First-principles data

Within DFT (r2SCAN), LiYBr2 in P63/mmc is found to have a shear modulus of 29 GPa and a tensile modulus of 70 GPa.
BaSiO3 (barium metasilicate) in No. 57 was studied in r2SCAN+rVV10, where its shear modulus equals 45 GPa and its tensile modulus equals 112 GPa.
Within DFT (r2SCAN), LuCoGa5 in No. 123 is found to have a shear modulus of 61 GPa and a tensile modulus of 153 GPa.
Ruddlesden-Popper Ba2ZrS4 was studied in DFT (r2SCAN), where its shear modulus equals 31 GPa and its tensile modulus equals 80 GPa.
Within DFT (r2SCAN), Gd2Os3Ir in P63/mmc is found to have a shear modulus of 64 GPa and a tensile modulus of 174 GPa.
Li5Yb2BiSb2 in I4mm was studied in r2SCAN+rVV10, where its shear modulus equals 29.5 GPa and its tensile modulus equals 70 GPa.
Hf3Os3Si2As in No. 174 was studied in DFT (r2SCAN), where its shear modulus equals 116 GPa and its tensile modulus equals 298 GPa.
Gd2Ir5Be2Sn in No. 127 was studied in DFT (r2SCAN), where its shear modulus equals 71 GPa and its tensile modulus equals 190 GPa.
BaLaAgTe3 in No. 63 was studied in r2SCAN+rVV10, where its shear modulus equals 15 GPa and its tensile modulus equals 39 GPa.
Cr3Si-type Mo3Os was studied in DFT (r2SCAN), where its shear modulus equals 128 GPa and its tensile modulus equals 337 GPa.
BaBe4O5 in No. 35 was studied in DFT (r2SCAN), where its shear modulus equals 62 GPa and its tensile modulus equals 158 GPa.
RhPtGe in No. 62 was studied in DFT (r2SCAN), where its shear modulus equals 54 GPa and its tensile modulus equals 148 GPa.
NiCuZn3Sb3 in No. 156 was studied in DFT (r2SCAN), where its shear modulus equals 27 GPa and its tensile modulus equals 73 GPa.
Ta3WMoC4 in R3m (no spin) was studied in DFT (r2SCAN), where its shear modulus equals 179 GPa and its tensile modulus equals 454 GPa.
NiAs-type molybdenum mononitride was studied in DFT (r2SCAN), where its shear modulus equals 236 GPa and its tensile modulus equals 585 GPa. In experiments on MoN (P63mc), the shear modulus is 190 GPa (ultrasonic sound velocities).
Within DFT (r2SCAN), Zr2Ni2Sn in No. 136 is found to have a shear modulus of 69 GPa and a tensile modulus of 179 GPa.
BiSb2O4Cl in No. 123 was studied in r2SCAN+rVV10, where its shear modulus equals 41 GPa and its tensile modulus equals 106 GPa.
Within r2SCAN+U, NiPdF4 in No. 113 is found to have a shear modulus of 24 GPa and a tensile modulus of 68 GPa.
Within DFT-PBE, MoAl5 in No. 167 is found to have a shear modulus of 88 GPa and a tensile modulus of 212 GPa.
hexagonal Laves phase zirconium dialuminide was studied in DFT (r2SCAN), where its shear modulus equals 99 GPa and its tensile modulus equals 234 GPa.
Within DFT (r2SCAN), α-cadmium monouranate is found to have a shear modulus of 50 GPa and a tensile modulus of 136 GPa.
A15 V3Ir was studied in DFT-PBE, where its shear modulus equals 123 GPa and its tensile modulus equals 316 GPa.
Within DFT (r2SCAN), Li2CdGe in No. 166 is found to have a shear modulus of 28 GPa and a tensile modulus of 70 GPa.
Within DFT-PBE, NbSn2 in No. 70 is found to have a shear modulus of 47.6 GPa and a tensile modulus of 123 GPa.